WZr2 (C2/m), on the lattice of Ti2W; DFT-PBEsol; avg. NN distance rNN 2.675 Å; mean radius of the first coordination shell around the zirconium site 2.937 Å
HfTi2Ag2NiAl3 (Amm2); AM05; electronic density of states near the Fermi level (within about 0.2 eV) 0.681 states/eV per atom
Ca2GeO4 (calcium orthogermanate) (Fddd); DFT-r2SCAN; volume per atom 14 Å³/atom [measured: Ca2GeO4 (Pnma): volume 14.46 Å³/atom (295 K, diffraction)]
LaSc5O9 (Cm), -0.8% uniaxial strain along [010]; DFT-r2SCAN; strain-induced change in total energy 0.538 meV/atom; tension-positive uniaxial stress -1.804 GPa
Ti2SiGe3 (Amm2); DFT-PBEsol; ΔHf -0.4 eV/atom
Au2GeSe2Te (Imm2); DFT-HSE06; electronic density of states near the Fermi level (within about 0.2 eV) 0.050 states/eV per atom
K5NaO2Po (P4/mmm); DFT-PBEsol; GH 8.39 GPa; aggregate Young's modulus Y (VRH) 22.07 GPa; c11 36.20 GPa; c12 8.68 GPa; c13 15.11 GPa
hcp cobalt; mBEEF; volume per atom 10 Å³/atom [measured: volume 11.08 Å³/atom (diffraction)]
SiGe2S6 (Fdd2); DFT-r2SCAN (remark: doubtful: two programs disagree under PBEsol); volume per atom 27 Å³/atom
RhPd5V2 (I4/mmm); DFT-PBEsol (remark: without LO-TO splitting); maximum zone-center phonon frequency (no LO-TO splitting) 261 1/cm
K2Se (potassium selenide) (Pnma); DFT-HSE06; calculated electronic band gap 2.9 eV
gamma-Nb4N3 (I4/mmm); DFT-HSE06; ΔHf -1.1 eV/atom
TiAg2 (P4/nmm); DFT (LDA); volume per atom 16 Å³/atom
AlScIn2As4 (R3m); DFT-HSE06; volume per atom 27 Å³/atom
GaYF6 (Fm-3m), +2% biaxial strain in the (001) plane, other dimensions held; DFT-r2SCAN; avg. NN distance rNN 1.938 Å; min. Y–1NN distance 2.173 Å; longest Y bond length in the first coordination shell 2.216 Å
BC8 germanium; TPSS; calculated electronic band gap 0.0 eV
Ba2SbAs3Bi2 (P1); DFT-r2SCAN; average distance from Sb to its 2 nearest neighbors 2.773 Å
La2AsBi (R-3m); DFT-HSE06; lowest optical-branch frequency at the BZ center (negative for an imaginary mode) 89.54 1/cm
Pt9Mn2Hf (P-3m1); DFT-r2SCAN; volume per atom 15 Å³/atom
MgCuTe2 (Amm2), on the lattice of MgAgTe2; DFT-PBEsol; electronic density of states near the Fermi level (within about 0.2 eV) 0.494 states/eV per atom; ⟨vF⟩ 4.458 10⁵ m/s; intraband plasma frequency ωp (isotropic average) 3.520 eV; direction-averaged resistivity scaling figure of merit (ρ0λ) 20.76 10⁻¹⁶ Ω m²
rhombohedral potassium niobate (R3m), +4.5% shear strain between [11-20] and [1-100]; DFT-PBEsol (remark: without LO-TO splitting); maximum zone-center phonon frequency (no LO-TO splitting) 576 1/cm [measured: unstrained KNbO3 (R3m): highest zone-centre phonon 600 cm⁻¹ (A1(TO) frequency)]
NiCoHfSi3 (R3m), at 6 GPa; PET-OMat-S (machine-learned potential) (remark: without LO-TO splitting); maximum zone-center phonon frequency (no LO-TO splitting) 360 1/cm
Cu3GeN (Pm-3m); DFT-PBEsol; ΔHf 0.4 eV/atom
ScCdNi4 (F-43m); DFT-PBEsol; electronic density of states near the Fermi level (within about 0.2 eV) 0.703 states/eV per atom
BaLi2AlS4 (I222); DFT-PBEsol; compression modulus 42 GPa
Ni2RuW (I-4m2); LAK; volume per atom 13 Å³/atom
Cu3Pt (Pm-3m); PET-OMAD-S (machine-learned potential); compression modulus 185 GPa
TiNiCu (I4mm); DFT-r2SCAN (remark: without LO-TO splitting); maximum zone-center phonon frequency (no LO-TO splitting) 285 1/cm
9R-zinc sulfide; DFT-HSE06; calculated electronic band gap 3.3 eV [measured: ZnS (phase not stated): band gap 3.54 eV (300 K, direct)]
WFr2OCl5 (I4mm), +1% biaxial strain in the (001) plane; HSE12; strain-induced change in total energy 0.355 meV/atom; mean in-plane stress (negative in compression) 0.120 GPa
ordered Mg0.75Hg0.25S (P-43m), +3% biaxial strain in the (110) plane, other dimensions held; rSCAN; calculated Eg^dir 2.168 eV
MoNbSi4 (C2/m), at 1.5 GPa; DFT-PBEsol (remark: without LO-TO splitting); maximum zone-center phonon frequency (no LO-TO splitting) 400 1/cm